First-principles data

CdPo [F-43m]
functional: r²SCAN
mean atomic volume: 38.4 Å³/atom
experiment: volume = 37.01 Å³/atom (diffraction)